Computed values

Crystal  Space group  Functional  Theoretical band gap [eV]  lab value
CaMg₂Bi₂  P-3m1  HSE06+D3  1.15  -
KCu₂VS₄  Ama2  r²SCAN  1.25  -
YSeBr  Pmmn  r2SCAN+rVV10  2.70  -
Ba₃Hf₂SnO₉  P-3m1  r2SCANh  5.82  -
Li4Ti3O8  P2  HSE  3.84  -
NaMgAs  P4/nmm  HSEsol  1.78  -
K3Bi2Cl9  P321  HSE  4.07  -
K2Cd(SeO3)2  R-3m  HSE  5.35  band gap = 4.77 eV (powder, UV-vis diffuse reflectance)
Pa₂Ag  R-3m  optB86b-vdW  0.00  -
HgAl₂Se₄  I-42m  HSE  2.25  -
NaHSO4  P21/c  an optimally tuned hybrid  10.44  -
NaAgCO₃  C2/m  r²SCAN  1.73  -
rock salt AgBr  Fm-3m  DD-r2SCANH with spin-orbit coupling  2.57  band gap = 2.5 eV (powder, UV-vis diffuse reflectance)
Ca3PbHfO6  R-3c  DD-r2SCANH with spin-orbit coupling  3.95  -
KTaSe₃  C222₁  HSE  0.00  -
C  Fmmm  HSE  0.00  C (diamond, Fd-3m): band gap = 5.5 eV (298 K)